Simulation summary

Cs4SrSn3Se9 [R3, rhombohedral]
functional: r2SCAN+rVV10
volume: 34.9 Å³/atom
experiment: volume = 34.71 Å³/atom (293 K, diffraction)

PtGeSb [P2_1/c, monoclinic]
functional: r2SCAN meta-GGA
volume: 20.6 Å³/atom